Calculated properties

Q: What does hybrid DFT (HSE06) give for Se1 Si1 (space group Pmma)?
A: The computed bandgap energy is 0.72 eV.

Task: estimate the hybrid DFT (HSE06) result for O7 Sr3 Zr2 (space group Ccce).
Answer: computed bandgap energy 5.46 eV

Task: estimate the the study of adsorption in HSE06 (starting from r²SCAN's structures) result for the (0001) surface of Ba3V2O8 (space group R-3m).
Answer: E_ads of OH (HSE06) 2.24 eV

Q: What does r²SCAN+U give for NiO(OH) (space group Cm)?
A: The shear elastic modulus is 51 GPa and the Young's modulus E is 133 GPa.

Task: estimate the DFT (r2SCAN) result for a La3 Ni3 Sb4(1 1 0) slab (space group I4̄3d).
Answer: r²SCAN adsorption energy of O -1.42 eV, r²SCAN adsorption energy of C 2.98 eV and E_ads(C) − E_ads(O) (r2SCAN) 4.40 eV

Task: estimate the the study of a defect (r²SCAN+rVV10, along one configuration coordinate) result for a substitutional Cu impurity at the Cd site in Cd3 Mg1 Te4 (space group Amm2).
Answer: defect emission linewidth (FWHM) at room temperature 0.20 eV

Task: estimate the DFT-PBEsol result for a Co1 Ni7 Si8(1 0 0) slab (space group P1̄) (spin-paired calculation).
Answer: surface energy γ 2.12 J m⁻²

Task: estimate the DFT (r2SCAN) result for Ce3 Ge1 Te2 (space group C2/m) (remark: the magnetic order is undecided).
Answer: largest atomic magnetic moment 1.05 μ_B, magnetisation μ0M 0.07 T, magnitude of the spin polarisation P at the Fermi energy 17 % and ferromagnetic stabilization energy relative to the lowest competing magnetic order -8 meV per magnetic atom

Q: What does DFT (r2SCAN) give for hexagonal close-packed Zn?
A: The calculated density is 7.42 g/cm3, the energy relative to competing phases is -1 meV atom⁻¹, the E_coh per atom is 1.46 eV/atom and the density of states at the Fermi level is 0.19 per eV per atom.
Measurements on Zn (P63/mmc) find a density of 7.133 g/cm³ (hexagonal, 293 K) and a cohesive energy of 31.2 kcal/mol (298 K).

Q: What does r²SCAN+rVV10 give for Cd1 Ga2 In2 P4 Se1 (space group R3m)?
A: The ΔHf is -0.44 eV/atom.

Q: What does r²SCAN+rVV10 give for Na1 Nb1 S2 (space group P6₃/mmc)?
A: The volume is 17.7 A^3/atom.
In the lab, it shows a volume of 17.81 Å³/atom (diffraction).

Q: What does r²SCAN+rVV10 give for Ni2 Te3 Ti1 (space group P2₁/m)?
A: The shear elastic modulus is 17 GPa and the Young's modulus E is 45 GPa.

Task: estimate the hybrid DFT (HSE06) result for Cu1 Ga1 Ge1 Te4 (space group I4̄).
Answer: computed smallest direct gap 1.23 eV and computed band gap with SOC 0.61 eV

Q: What does DFT (r2SCAN) give for a half-Heusler LiMgSb(1 1 1) slab (remark: perhaps lowered by a distortion)?
A: The surface energy γ is 0.02 J m⁻².

Task: estimate the r²SCAN+U result for Ca8 Fe8 La8 Mn7 O48 Sc1 (space group P1).
Answer: shear elastic modulus 88 GPa and Young's modulus E 227 GPa

Q: What does DFT (r2SCAN) give for an Al1 Re1 Sc1(1 1 2) slab (space group Cmcm)?
A: The surface energy γ is 2.02 J m⁻².

Task: estimate the hybrid DFT (HSE06) result for O2 Po1 (space group Pbca).
Answer: volume 15.3 A^3/atom
In the lab, O2 Po1 (Fm-3m) shows a volume of 15.33 Å³/atom (diffraction).

Task: estimate the DFT (r2SCAN) result for MgB2O4 (space group Pbcn).
Answer: area-averaged γ of the equilibrium crystal shape (ECS) 0.62 J m⁻², flatness of the minimum-surface-energy crystal shape 1.512, elongation of the Wulff shape 1.28, equilibrium crystal shape (ECS) sphericity Ψ 0.76 and E_f of a 5 nm nanoparticle -2.632 eV/atom

Task: estimate the r²SCAN+rVV10 result for Cd3 S1 Te2 (space group Imm2).
Answer: calculated density 5.56 g/cm3, energy relative to competing phases 20 meV atom⁻¹ and E_coh per atom 2.60 eV/atom

Task: estimate the DFT (r2SCAN) result for the (101) surface of Sc2RuGa8 (space group P4/mmm).
Answer: E_vac − EF 4.13 eV

Q: What does the study of adsorption in HSE06 (starting from r²SCAN's structures) give for an Ac1 Al5 Pd2(1 0 3) slab (space group Immm)?
A: The E_ads(Cl) from HSE06 is -1.911 eV.

Task: estimate the hybrid DFT (HSE06) result for β-GaSe (space group P6₃/mmc).
Answer: computed smallest direct gap 1.71 eV
Measurements on it find a smallest direct gap of 1.97 eV (powder, diffuse reflectance).

Q: What does HSEsol give for Ge26 Sn1 Te27 (space group Fm3̄m)?
A: The net magnetic moment μ is 0.00 μB/atom.

Q: What does r²SCAN, at 300 K with vibrations give for orthorhombic Cu₂GeSe₃ (space group Imm2)?
A: The mean atomic volume at room temperature (r²SCAN, lattice vibrations included) is 21.82 A^3/atom.
Experimentally, Cu2GeSe3 (Cc) has a volume of 21.48 Å³/atom (293 K, diffraction).

Q: What does DFT (r2SCAN) give for Ag3 Ca1 In2 (space group C2/m)?
A: The compression modulus is 64 GPa.

Task: estimate the DFT (r2SCAN) result for Al1 As1 O4 (space group Cmmm).
Answer: ΔHf -2.16 eV/atom
In experiments on Al1 As1 O4 (P3121), the formation enthalpy is -1431.1 kJ/mol, or -2.4721 eV/atom (298.15 K).

Q: What does DFT (r2SCAN) give for Al2 O1 Sc6 (space group P3̄m1)?
A: The ΔHf is -1.00 eV/atom.

Q: What does r²SCAN+D4 give for Ge8Te7S (space group P-1)?
A: The shear elastic modulus is 14 GPa and the Young's modulus E is 35 GPa.

Task: estimate the hybrid DFT (HSE06) result for Ba24 O48 Te1 W7 (space group Fm3̄m).
Answer: computed bandgap energy 4.22 eV

Q: What does DFT-PBEsol give for ZnGaAsS (space group R3m)?
A: The volume is 21.0 A^3/atom.

Task: estimate the DFT (r2SCAN) result for an Al2 Cu1 Mn1(1 0 2) slab (space group P4/mmm).
Answer: r²SCAN adsorption energy of F -1.45 eV

Task: estimate the DFT (r2SCAN) result for a dilute Ir impurity in B24 Ir1 Ti11 (space group R3̄m).
Answer: enthalpy of solution of the dopant 1.87 eV, E_sol(dopant) at the solubility limit 2.41 eV, dopant relaxation volume 1.0 Å3 and dopant–vacancy binding energy 1.08 eV